B3LYP predicts that La10OSe14 in I41/acd (on the r2SCAN+rVV10 structure) has a computed least direct gap of 2.81 eV. r2SCAN0 gives Co2FeGa in Fm-3m a lattice constant a of 5.861 Å. As measured, Co2FeGa (Fm-3m) has a = 5.737 Å (L2_1). revTPSS gives antifluorite Be₂B in Fm3̄m, no. 225 a volume of 7.9 Å³ per atom. When it is measured, the volume is 8.49 Å³/atom (diffraction). optB86b-vdW predicts that diamond-cubic Ge in Fd-3m has a volume of 23.3 Å³ per atom. In the lab, Ge (Fd-3m) shows a volume of 22.63 Å³/atom (298 K, diffraction). AM05 gives A15 Zr₃Au a lattice constant a of 5.446 Å. Experimentally, it has a = 5.482 Å (A15). LDA predicts that Na₂CdGe₂S₆ in Cc, no. 9 has a formation energy of -0.69 eV per atom. RPBE predicts that CdI2-type VCl₂ (remark: it relaxed far from the starting structure) has a lattice constant a of 3.633 Å and a lattice constant c of 7.293 Å. As measured, VCl2 (P-3m1) has a = 3.601, c = 5.835 Å (CdI2 type). RPBE gives Na₆Si₃OS₈ in P2₁/c, no. 14 a lattice constant a of 7.024 Å, a lattice constant b of 14.840 Å, a lattice constant c of 17.973 Å and a cell angle β of 110.41 degrees. vdW-DF-cx gives ZrPt in Cmcm a volume of 18.8 Å³ per atom. Experiment gives ZrPt (Pm-3m) a volume of 18.13 Å³/atom (diffraction). PBE0 predicts that Na₂Ga₂GeS₆ in Fdd2, no. 43 has a lattice constant a of 12.560 Å, a lattice constant b of 22.744 Å and a lattice constant c of 7.412 Å. Experiment gives it a = 12.405, b = 22.73, c = 7.274 Å (single crystal, 293 K, single-crystal X-ray diffraction, on the paper's own axes). an optimally tuned hybrid with spin-orbit coupling predicts that pyrochlore Y₂Ti₂O₇ (structure relaxed at the r²SCAN level) has a computed least direct gap of 4.84 eV. optB86b-vdW predicts that Nb₂AlC MAX phase has a formation energy of -0.57 eV per atom. r²SCAN predicts that inverse spinel NiFe₂O₄ in Imma, no. 74 has a spin moment of Ni of 1.55 μB and a spin moment of Fe of 3.82 μB. Measurements on NiFe2O4 (inverse spinel, Fd-3m) find an ordered moment of 2.22 μB (for Ni, octahedral B site, neutron diffraction) and an ordered moment of 4.86 μB (for Fe, tetrahedral A site, neutron diffraction). PBE+D3 gives diaoyudaoite (NaAl₁₁O₁₇) a lattice constant a of 5.620 Å and a lattice constant c of 22.636 Å. In experiments on it, a = 5.59, c = 22.53 Å (beta alumina, nominal formula, Na-rich in practice). HSE06+D3 gives wurtzite BeO a bulk modulus of 237 GPa. When it is measured, the bulk modulus is 210 GPa (bromellite). LDA predicts that ZnTe in F-43m has an isotropic shear modulus of 26.2 GPa, an isotropic Young's modulus of 68.0 GPa, an isotropic Poisson's ratio of 0.295, an elastic constant C11 of 78.0 GPa, an elastic constant C12 of 44.0 GPa and an elastic constant C13 of 44.0 GPa. In experiments on ZnTe (F-43m), the shear modulus is 23.5 GPa, the Young's modulus is 61.1 GPa, the Poisson's ratio is 0.3 (isotropic average of measured elastic constants), the C11 is 71.5 GPa (cubic, single crystal, 298 K) and the C12 is 40.7 GPa (cubic). r²SCAN gives barium titanium oxide (BaTi₅O₁₁) in P2₁/c, no. 14 (r2SCAN-D4 optimized structure) an electronic permittivity of 5.42. LDA predicts that wolframite-type MnWO₄ has an elastic constant C33 of 299 GPa, an elastic constant C44 of 75.8 GPa and an elastic constant C66 of 68.1 GPa. PBE0 predicts that potassium copper sulfide (KCu₃S₂) in C2/m, no. 12 (structure relaxed at the r²SCAN level) has a computed least direct gap of 2.30 eV. Experiment gives it a band gap of 1.46 eV (powder, UV-vis absorption). AM05 gives rhombohedral GeTe a volume of 26.4 Å³ per atom. Experimentally, GeTe (Fm-3m) has a volume of 27.16 Å³/atom (diffraction). MS2 gives γ'-MoC a bulk modulus of 353 GPa. vdW-DF-cx predicts that cesium bismuth telluride (CsBi₄Te₆) in C2/m, no. 12 has a formation energy of -0.36 eV per atom. vdW-DF-cx gives zirconium iodide (ZrI₃) in Pmmn, no. 59 a lattice constant a of 6.469 Å, a lattice constant b of 12.544 Å and a lattice constant c of 7.237 Å. When it is measured, a = 6.679, b = 12.594, c = 7.292 Å (293 K, diffraction, on the paper's own axes). optB86b-vdW gives lanthanum selenide (La₃Se₄) in I4̄3d, no. 220 a net magnetic moment of 0.00 μB per atom.